DFT results

formula; space group; method; volume [A^3/atom]; experimental value
lacunar spinel AlV4S8; F-43m; HSE06; 18.4; -
antifluorite sodium selenide; Fm-3m; PBE; 26.8; volume 26.31 Å³/atom (diffraction)